- AgNbO2S [No. 46]: DFT-PBEsol E_form -1.51 eV per atom
- Ge2STe [No. 6], +0.8% equibiaxial strain in (001): DFT-PBE average volume per atom 26.4 Å³/atom
- Pb2HfTiO6 [Pmm2], +1.6% biaxial strain in the (001) plane: r²SCANh (remark: doubtful: the k-points may have missed a band edge, or a crossing of bands) computed lowest direct bandgap 3.504 eV
- W4GaAlC2 [No. 187], uniaxial strain ∥ [0001]: +1%: DFT-PBE DOS within ~0.2 eV of EF 0.601 states/eV per atom, strain energy per atom 0.810 meV per atom, longitudinal stress in uniaxial tension (+) or compression (−) 1.586 GPa
- LaIrP [No. 109], -0.75% equibiaxial strain in (110): DFT (r2SCAN) lattice constant a 4.169 Å, unit-cell edge length c 14.16 Å, D_calc 9.774 g/cm³, average distance from each atom to its closest neighbor 2.618 Å, minimum distance from Ir to its nearest neighbors 2.383 Å, longest Ir bond length in the first coordination shell 2.385 Å; vs lab value: unstrained LaIrP (I41md): a = 4.149, c = 14.278 Å (X-ray diffraction)
- PtReS4 [P2/m]: r²SCAN+rVV10 DOS within ~0.2 eV of EF 0.514 states/eV per atom
- GeSnPCl [No. 160]: PET-OMat-S (machine-learned potential) (remark: doubtful: it relaxed to a cell whose proportions differ from the given one's by over 8%) average volume per atom 25.6 Å³/atom
- Ru4Ge3Si [No. 146]: RPBE (remark: doubtful: the gap is so narrow that the bands may be crossed or inverted) computed band gap Eg 0.13 eV
- ZrTi2TaVN5 [No. 44], uniaxial strain ∥ [001]: -1.5%: DFT (r2SCAN) computed band gap Eg 0.00 eV
- Nd2Mn3Al9 [No. 63]: DFT-PBE E_form -0.32 eV per atom
- LaCo2GeSi [No. 107]: MACE-MPA-0 (machine-learned potential) E_form -0.67 eV per atom
- SrAl2SnO6 [No. 121]: AM05 (remark: doubtful: it includes the strain energy of another functional's geometry) E_form -2.46 eV per atom
- H2MnO2, free-standing 2D crystal, both in-plane lattice constants changed by +2%: PBE+D2 (remark: doubtful: the gap is so narrow that the bands may be crossed or inverted) computed band gap Eg 0.08 eV
- In5PAs4 [Cm]: SevenNet-l3i5 (machine-learned potential) Voigt–Reuss–Hill shear modulus 23.44 GPa, VRH-averaged elastic modulus E 60.77 GPa
- MnFePd6 [No. 123]: PW91 DOS within ~0.2 eV of EF 0.745 states/eV per atom, spin polarization near EF -15.25 %, largest local magnetic moment (spin contribution) 3.867 Bohr magnetons
- CdHgSSe [No. 156]: hybrid DFT (HSE06) computed band gap Eg 0.72 eV
- Tl6NI3 [Fm-3m]: DFT-PBEsol E_form 0.05 eV per atom
- NbW3S8 [Cmcm]: GFN1-xTB (tight binding) average volume per atom 16.8 Å³/atom
- TaVMoSi6 [No. 3], at a pressure of 1.5 GPa: DFT-PBE average volume per atom 13.6 Å³/atom
- Zn3SeTe2 [No. 156]: rSCAN effective mass of electrons 0.13 m_e
- NaLaHfTiO6 [No. 216]: DFT (r2SCAN) average volume per atom 12.5 Å³/atom
- MgScB4 [No. 47]: DFT-PBEsol DOS within ~0.2 eV of EF 0.200 states/eV per atom
- In2ClBr, free-standing 2D crystal, both in-plane lattice constants changed by +3%: DFT-PBEsol effective mass of electrons 0.30 m_e
- GaAlNP [No. 25], uniaxial strain ∥ [100]: +1.5%: DFT-PBEsol strain energy per atom 1.869 meV per atom, longitudinal stress in uniaxial tension (+) or compression (−) 2.766 GPa